First-principles data

cubic Cu3 Ir1 (#221) by r²SCAN+rVV10 → average v<sub>F</sub> 3.852 10⁵ m/s
orthorhombic B1 Hf3 N2 (#71) by HISS+SOC → DOS near E<sub>F</sub> (about ±0.2 eV) 0.164 states/eV per atom
trigonal Ga1 In2 Se1 Te2 (#164), (11-20)-plane biaxial strain: +1.5% by r2SCAN (remark: doubtful) → DOS near E<sub>F</sub> (about ±0.2 eV) 0.410 states/eV per atom
orthorhombic Pb3 Se4 Sr1 (#65), cell parameters taken from SrPb<sub>3</sub>S<sub>4</sub> by HSE06 → calculated lowest direct bandgap 0.847 eV
monoclinic Ge2 Hf1 O8 Ti1 (#8) by PBEsol → cell volume per atom 11.6 Å^3/atom
hexagonal In1 Pt3 Sb1 (#187) by r2SCAN → DOS near E<sub>F</sub> (about ±0.2 eV) 0.471 states/eV per atom
triclinic Ag1 Al5 (#1), cell parameters taken from MgAl<sub>5</sub> by r2SCAN → calculated band gap 0.00 eV
tetragonal Ag2 Ni1 (#139) by HSE06 → lowest q = 0 optical phonon frequency ν<sub>opt</sub> (minus sign if imaginary) 106.5 cm^-1
monoclinic Pd1 Pt1 Sc2 Zn1 (#8) by SOGGA → DOS near E<sub>F</sub> (about ±0.4 eV) 0.638 states/eV per atom
trigonal As2 Ca2 Sr1 (#164), (0001)-plane biaxial strain: +2.4% by PBEsol → cell volume per atom 30.0 Å^3/atom
orthorhombic Si1 Ta1 (#71) by MN15-L → DOS near E<sub>F</sub> (about ±0.2 eV) 0.183 states/eV per atom, average v<sub>F</sub> 3.938 10⁵ m/s
rhombohedral Al6 Pb5 (#167) by r2SCAN → cell volume per atom 27.1 Å^3/atom
tetragonal Cs2 F4 Sr1 (#139) by rev-vdW-DF2 → calculated band gap 5.56 eV
tetragonal Au1 Cu3 (#139) by PET-MAD-S 1.6 (machine-learned potential) → cell volume per atom 13.1 Å^3/atom [lab value: Au1 Cu3 (Pm-3m): volume = 13.08 Å³/atom (diffraction)]
orthorhombic Al6 As1 P5 (#21) by PBEsol → m<sub>e</sub>* 0.31 m₀
trigonal Hg4 Se5 Te1 Zn2 (#156), +3% (10-10) biaxial strain, out-of-plane dimension fixed by Stillinger-Weber (force field) → ΔE vs. the undeformed cell 17.95 meV/atom, avg. in-plane stress (+ = tension) 3.392 GPa
rhombohedral Hg4 Se3 Te1 (#160), (11-20)-plane biaxial strain: +2.4% by HSE06 → calculated band gap 0.00 eV
tetragonal Al2 Hf1 V1 (#139) by PET-MAD-S 1.6 (machine-learned potential) → cell volume per atom 16.5 Å^3/atom
tetragonal Ru5 Si4 W1 (#123) by PBEsol → Hill shear modulus 124.0 GPa, isotropic Young's modulus in the Voigt–Reuss–Hill (VRH) scheme 325.7 GPa, elastic tensor component C<sub>11</sub> 544.8 GPa, elastic tensor component C<sub>12</sub> 146.8 GPa, elastic tensor component C<sub>13</sub> 185.0 GPa, elastic tensor component C<sub>33</sub> 489.7 GPa
MgAgAs-type ScAuSn, under an applied pressure of 2 GPa by PBEsol → cell volume per atom 21.6 Å^3/atom [lab value: ScAuSn (F-43m) at ambient pressure: volume = 22.04 Å³/atom (diffraction)]
tetragonal B2 Hf1 Ni2 (#139) by HSE12+SOC → calculated band gap 0.00 eV
orthorhombic rhodium monophosphide (#62) by PBEsol+DMFT → maximum dynamically screened moment of a d shell in the paramagnetic state 0.056 Bohr magnetons, largest instantaneous d-electron local moment 1.196 Bohr magnetons, quasiparticle mass enhancement 1.072
orthorhombic Co1 Hf1 Ni1 Sc1 (#38) by SevenNet-0 (machine-learned potential) (remark: without LO-TO splitting) → highest optical phonon frequency at Γ 215 cm^-1
SnO (Pmn21) by rev-vdW-DF2 (remark: without LO-TO splitting) → highest optical phonon frequency at Γ 474 cm^-1